Compound  Symmetry  measured  Functional  Average volume per atom [A^3/atom]
IrCuB  Fdd2  volume = 11.74 Å³/atom (diffraction)  r²SCAN  11.7
Na2CuAs  Cmcm  -  r²SCAN+rVV10  20.4
Nb3Fe3Al2  R-3m  -  r²SCAN  14.7
Pt2TlSi  Pmmn  -  GGA-PBEsol  18.2
ScCo2Al  Fm-3m  -  r²SCAN  13.2
LiZn2Ta2F15  P3c1  -  r²SCAN  12.7
AlIr2O6  Pbcn  -  r²SCAN  9.9
WSe  P63/m  -  r²SCAN  24.7
V3Ga2N  P4132  -  r²SCAN  11.8
La3Si2O  C2/c  -  r²SCAN  25.3
SrSnF4  Pcca  -  r²SCAN+rVV10  15.6
K4Bi3SbO12  R3  -  HSE  16.6
LiNbO3-type MgSnO3  -  -  r²SCAN  11.1
KLiSiAs2  Fddd  -  r²SCAN  24.2
Pt6PbSn  I4/mmm  -  r²SCAN  18.5
ZrTa2  I4/mmm  -  r²SCAN  19.8
Si39C41  C2  -  r²SCANh  10.2
LaY2S4  R-3m  -  r²SCAN+rVV10  25.3
NH4Mo3S6·NH3  P1  -  r²SCAN+rVV10  13.3
MoBO3  R-3c  -  r²SCAN+U  10.2
PdPtSe2  Pmna  -  r²SCAN  21.8
ScHf2S6  P-3m1  -  r²SCAN+rVV10  22.1
Li2Sc3Zr5N9  Pm  -  r²SCAN  12.2
NiRh3Pt2  P4/mmm  -  r²SCAN  13.8
Mg5Al3  P63/mcm  -  r²SCAN  20.6
Ti2TaP6SeO24  R3  -  r²SCANh  13.1
W7Mn5Zn2Si22  P4/mmm  -  r²SCAN  12.8
Ag2Ti4O9  P-3c1  -  GGA-PBEsol  11.6
CuAl2PN4  Pnma  -  r²SCAN  10.2
Ir3Ga  Pm-3m  -  r²SCAN  14.2
TaMnSi4  P4/mmm  -  r²SCAN  13.2
NbGe2  Cmcm  -  r²SCAN  16.8